First-principles data

Task: estimate the r2SCAN result for Zr3AgZn2 (#123) (+0.8% isotropic strain within the (001) plane).
Answer: volume 19 Å³/atom

Task: estimate the PBEsol+U result for TiSiO4 (#88).
Answer: computed smallest direct gap 2.893 eV

Task: estimate the LDA result for ScB4N5 (I-4m2).
Answer: density of states within about 0.2 eV of the Fermi level 0.218 states/eV per atom

Q: What does LDA give for MgTaCu2 (#123)?
A: The density of states within about 0.2 eV of the Fermi level is 0.608 states/eV per atom and the mean Fermi velocity is 5.586 10⁵ m/s.

Q: What does HSE06 give for ScAuCo4 (F-43m) (remark: doubtful: the run may have ended in a false, metastable or unconverged electronic or spin state; without LO-TO splitting)?
A: The highest zone-center phonon frequency is 316 cm-1.

Task: estimate the r2SCAN+D3(BJ) result for ordered In0.75Ga0.25Se0.5S0.5 (#160) (+3% uniaxial deformation along [11-20]).
Answer: energy relative to the unstrained cell 4.985 meV/atom and uniaxial stress, positive in tension 1.958 GPa

Q: What does B1WC give for Al4NP3 (#156)?
A: The computed band gap is 1.4 eV.

Q: What does r2SCAN give for MnCo (#221) (+3.6% isotropic strain within the (110) plane)?
A: The volume is 12 Å³/atom.

Q: What does r2SCAN give for NbV3Ni8 (Immm)?
A: The volume is 12 Å³/atom.

Task: estimate the PBEsol result for Zn3S2Se (#160) (+3% isotropic strain within the (0001) plane).
Answer: volume 21 Å³/atom

Task: estimate the PBEsol result for V3B4 (Immm).
Answer: lowest optical phonon at the zone centre (negative if imaginary) 253.2 cm⁻¹

Task: estimate the PBEsol+DMFT result for MgVI4 (#166) (+1.2% uniaxial deformation along [11-20]).
Answer: largest lasting moment of a d shell in the paramagnet 3.024 μB and largest instantaneous moment of a d shell 3.114 μB

Q: What does PET-MAD-S 1.6 (machine-learned potential) give for SrCaNCl (#160)?
A: The elastic constant C44 is 35.48 GPa, the Poisson's ratio (Hill average) is 0.218, the longitudinal speed of sound in a polycrystal is 5.512 km/s, the transverse speed of sound in a polycrystal is 3.311 km/s and the elastic Debye temperature is 394.9 K.

Q: What does vdW-DF-cx give for Ga3Al2Bi3Sb2 (#5)?
A: The computed band gap is 0.0 eV.

Q: What does r2SCAN give for Ta3RuCN3 (#6)?
A: The volume is 11 Å³/atom.

Task: estimate the PET-MAD-S 1.6 (machine-learned potential) result for trigonal BaSi2 (#164) ([0001]–[1-100] shear strain: +3.6%) (remark: without LO-TO splitting).
Answer: highest zone-center phonon frequency 417 cm-1
Measurements on BaSi2 (orthorhombic, Pnma) find a highest zone-centre phonon of 486 cm⁻¹ (film, Raman microscopy).